Calculated properties

Compound & Symmetry & System & Method & Remark & Result & lab value \\
\hline
In$_{4}$Se$_{3}$S & P$\bar{6}$m2 & - & optB88-vdW & doubtful: the gap is so narrow that the bands may be inverted & hole mass (harmonic mean over directions) 0.094 m_e & - \\
SnGeSiN$_{4}$ & Cm & -0.5% biaxial strain parallel to (001) & PBEsol & - & hole mass (harmonic mean over directions) 0.646 m_e; energy relative to the unstrained cell 0.988 meV/atom; mean in-plane stress, positive in tension -2.803 GPa & - \\
FePd & C2/m & - & PBE & - & density 9.697 g/cm³; mean distance to the nearest neighbour 2.554 Å; lattice constant a 9.143 Å; lattice constant b 2.757 Å; lattice constant c 4.609 Å; β of the conventional cell 106.9 ° & - \\
WMoSe4 & P-6m2 & +2% biaxial strain in the (0001) plane, other dimensions held & rev-vdW-DF2 & - & calculated band gap 0.77 eV & Mo0.5W0.5Se2 (monolayer, P63/mmc): optical gap 1.63 eV (monolayer, 12 K, photoluminescence) \\
AgCuS & Cmcm & [100] axis strained uniaxially by +2.4% & PBEsol & - & energy relative to the unstrained cell 2.199 meV/atom; uniaxial stress, positive in tension 1.753 GPa & - \\
Sn$_{2}$Pt$_{2}$S$_{7}$Se & Cm & [100] axis strained uniaxially by -1.5% & r2SCAN+D3(BJ) & - & hole mass (harmonic mean over directions) 0.892 m_e; energy relative to the unstrained cell 0.383 meV/atom; uniaxial stress, positive in tension -0.319 GPa & - \\
Hf$_{3}$NbO$_{8}$ & Amm2 & +1.5% biaxial strain parallel to (001) & CHGNet 0.3.0 (machine-learned potential) & - & energy relative to the unstrained cell 6.599 meV/atom; mean in-plane stress, positive in tension 6.257 GPa & - \\
Pd$_{3}$Bi$_{2}$S$_{2}$ & R$\bar{3}$m & strained +2.4% in shear between [0001] and [1$\bar{1}$00] & SevenNet-0 (machine-learned potential) & - & energy relative to the unstrained cell 0.538 meV/atom; shear stress 0.336 GPa & - \\